Computed values

Within DFT-PBEsol, BiLi6Sb in No. 12 is found to have a mean atomic volume of 19.9 Å^3/atom.

SSeZr in No. 62 was studied in hybrid DFT (HSE06), where its mean atomic volume equals 21.6 Å^3/atom.

MnMoNbTa in No. 99 was studied in DFT (r2SCAN), where its mean atomic volume equals 15.5 Å^3/atom.

Within DFT-PBEsol, CoFe3Ni8 in No. 69 is found to have a mean atomic volume of 10.6 Å^3/atom.

Within DFT-PBEsol, Ti4Fe2PdPtSb4 in I-4 is found to have a mean atomic volume of 17.9 Å^3/atom.

Within DFT-PBEsol, Al4CoMnNi2 in No. 123 is found to have a mean atomic volume of 11.7 Å^3/atom.

Within DFT (r2SCAN), Fe6Ge4Zr in No. 166 (remark: not the ground state) is found to have a mean atomic volume of 13.8 Å^3/atom.

FeCoNi4 in Pmm2 was studied in DFT (r2SCAN), where its mean atomic volume equals 10.8 Å^3/atom.

Ba2HfS2Se2 in No. 139 was studied in DFT (r2SCAN), where its mean atomic volume equals 28.9 Å^3/atom.

Within PET-MAD-S 1.6+D3(BJ) (machine-learned potential), Se6Si2Sn in No. 15 is found to have a mean atomic volume of 26.8 Å^3/atom.

Within DFT-PBEsol, Sc4PtIn3 in P4/mmm is found to have a mean atomic volume of 20.6 Å^3/atom.

Within DFT (r2SCAN), CaIn8Ir2Sr in No. 25 is found to have a mean atomic volume of 23.8 Å^3/atom.

Within DFT (r2SCAN), Ge2SiY6Zn3 in No. 12 is found to have a mean atomic volume of 22.2 Å^3/atom.

MgCdSSe in Pmn21 was studied in hybrid DFT (HSE06), where its mean atomic volume equals 25.7 Å^3/atom.

Within PET-OMat-S (machine-learned potential), titanium(II) selenide in No. 62 is found to have a mean atomic volume of 17.6 Å^3/atom. In the lab, it shows a volume of 17.56 Å³/atom (diffraction).

Within DFT-PBEsol, CaSb in P63/mmc is found to have a mean atomic volume of 31.5 Å^3/atom.

Ge3Ru8SnTi4 in No. 221 was studied in DFT (r2SCAN), where its mean atomic volume equals 14.2 Å^3/atom.

Al2Co3Ti5 in No. 123 was studied in PET-OMat-S (machine-learned potential), where its mean atomic volume equals 14.5 Å^3/atom.

Within PET-OMAD-S (machine-learned potential), CGaTi3 in No. 127 (remark: doubtful) is found to have a mean atomic volume of 14.0 Å^3/atom.

Within DFT (r2SCAN), LiNaSe2Zn in No. 12 is found to have a mean atomic volume of 22.2 Å^3/atom.

Within DFT (r2SCAN), Co2GeMn4Si in No. 115 (remark: doubtful) is found to have a mean atomic volume of 11.7 Å^3/atom.

AlFeMn in No. 129 was studied in MACE-MPA-0 (machine-learned potential), where its mean atomic volume equals 12.0 Å^3/atom.

Within hybrid DFT (HSE06), Au4Nb3Ta2Zr in No. 38 is found to have a mean atomic volume of 18.0 Å^3/atom.

Within MEAM (force field), L12 AlPt3 is found to have a mean atomic volume of 14.5 Å^3/atom.

MoSe4Ti in No. 8 was studied in rVV10, where its mean atomic volume equals 21.7 Å^3/atom.

Within PET-OMat-S (machine-learned potential), NbNi4 in Imma is found to have a mean atomic volume of 12.1 Å^3/atom.

Within DFT (r2SCAN), CoGeIrTi in No. 119 is found to have a mean atomic volume of 13.3 Å^3/atom.

Al2NiTi in No. 63 was studied in MEAM (force field) (remark: doubtful: it relaxed to a cell whose proportions differ from the given one's by over 8%), where its mean atomic volume equals 14.5 Å^3/atom.

Within DFT-PBEsol, BaSe4TiZn in No. 125 is found to have a mean atomic volume of 28.3 Å^3/atom.

MgO8Ti4 in No. 216 was studied in DFT-PBEsol, where its mean atomic volume equals 11.4 Å^3/atom.

HgSe in Pmn21 was studied in hybrid DFT (HSE06), where its mean atomic volume equals 27.8 Å^3/atom. Experiment gives HgSe (F-43m) a volume of 27.98 Å³/atom (diffraction).

Within DFT (r2SCAN), Y3Ir in Pnma is found to have a mean atomic volume of 27.2 Å^3/atom.